Calculated properties

ordered HgS0.5Se0.5 [#115] / SCAN+rVV10 / cell volume per atom: 27 Å^3/atom
AgCuGa2S2Te2 [#5] / PET-OMAD-S+D3(BJ) (machine-learned potential) / cell volume per atom: 23 Å^3/atom
hexagonal CdTe, +0.5% uniaxial strain parallel to [0001] / PBEsol / cell volume per atom: 34 Å^3/atom [expt.: unstrained CdTe (F-43m): volume 34.01 Å³/atom (diffraction)]
KTaO3 [#221], -2.4% uniaxial strain parallel to [001] / LAK / cell volume per atom: 13 Å^3/atom [expt.: unstrained KTaO3 (Pm-3m): volume 12.69 Å³/atom (298 K, diffraction)]
Zr2SiGeO8 [I-4m2] / HISS / cell volume per atom: 11 Å^3/atom
Mo2Cr3Fe [#166], P = 12 GPa / SCAN / cell volume per atom: 12 Å^3/atom
Nb2Ag [#129] / PET-OMAD-S (machine-learned potential) / cell volume per atom: 17 Å^3/atom
SrPd2P2 [#139] / SevenNet-0 (machine-learned potential) / cell volume per atom: 18 Å^3/atom [expt.: volume 17.48 Å³/atom (diffraction)]
ordered Hf0.5Zr0.5Si2C3 [#8] / mBEEF / cell volume per atom: 12 Å^3/atom
SrAl2Te4 [I422] / r²SCAN / cell volume per atom: 34 Å^3/atom
alpha-WO3 [#130], under biaxial strain of -1% in the (001) plane / HISS / cell volume per atom: 13 Å^3/atom [expt.: unstrained WO3 (P4/ncc): volume 13.74 Å³/atom (diffraction)]
In3SbSe2 [#69] / PBEsol / cell volume per atom: 25 Å^3/atom